rhombohedral PbBi2ZnO6 [R3, rhombohedral] by HSEsol → computed band gap 2.76 eV
In2As4N3Sb3 [P3m1] by r²SCAN+SOC → computed band gap 0.00 eV
titanium dioxide-II [Pbcn, orthorhombic] by LDA → computed band gap 2.52 eV [measured: TiO2 (Pbcn): band gap 3.18 eV (powder, nanostructure, valence-loss EELS and UV-VIS diffuse reflectance)]
Mg3Cd3Sb4 [P-42m], at 1.5 GPa by PBE → computed band gap 0.00 eV
tetragonal SnSi3 [P-4m2, tetragonal] by GW (G0W0 from LDA) → computed band gap 0.60 eV
monoclinic VNbO5 [Cm, monoclinic], ε_biax = -1.6% in the (001) plane by HSEsol → computed band gap 3.16 eV
orthorhombic Ag2Co3Ru [Pmmm, orthorhombic], with the lattice vectors of RuCo3Ni2 by PBEsol → computed band gap 0.00 eV
trigonal Zn3CdTe4 [P3m1, trigonal] by TASK → computed band gap 2.07 eV
monoclinic Pb5Se3Te2 [C2/m, monoclinic], ε_biax = -0.8% in the (0001) plane by PBEsol → computed band gap 0.23 eV
baddeleyite-type hafnium oxide by HSE06@PBE → computed band gap 5.89 eV [measured: band gap 5.8 eV (monoclinic)]
tetragonal cesium tetrachloropalladate(II) [P4/mmm, tetragonal] by HSE06@PBE → computed band gap 3.31 eV
monoclinic Y2LuLaO6 [Pm, monoclinic], ε_[010] = -3%, uniaxial by LDA → computed band gap 3.71 eV
Mo4SSe5Te2 [Pm], -2.25% uniaxial strain along [010], other dimensions held by PBE+D3(BJ) → computed band gap 0.45 eV
WC-type niobium nitride, external pressure of 5 GPa by r2SCAN → computed band gap 0.00 eV [measured: NbN (phase not stated) at ambient pressure: band gap 0 eV (a metal, no gap)]
monoclinic InScY2N4 [C2/m, monoclinic], ε_[001] = -1.2%, uniaxial by r²SCAN0 → computed band gap 2.97 eV
Sr2TiSnO6 [Fm-3m], +2% biaxial strain in the (001) plane by r2SCAN → computed band gap 3.37 eV
gamma-TiH [P42/mmc], +3% biaxial strain in the (001) plane, other dimensions held by r2SCAN → computed band gap 0.00 eV
Rb3NaMg4F12 [Im-3m] by HSE06@PBE → computed band gap 8.84 eV
orthorhombic lead fluoride [P212121, orthorhombic] by HSE06@PBE → computed band gap 5.45 eV [measured: PbF2 (cubic, Fm-3m): band gap 5.0 eV]
CrSi2 [P6422], -1.2% uniaxial strain along [0001] by HSE06 → computed band gap 1.39 eV [measured: unstrained CrSi2 (P6222): band gap 0.35 eV]
rhombohedral AlZnScO4 [R3m, rhombohedral] by PW91 → computed band gap 3.31 eV
monoclinic GaIn2As3 [Cc, monoclinic] by rSCAN → computed band gap 0.00 eV
CuGa5Se8 [P-42m] by PBE0 → computed band gap 2.24 eV
hexagonal Mo3WN4 [P-6m2, hexagonal], ε_[0001] = -4.5%, uniaxial by LDA → computed band gap 0.00 eV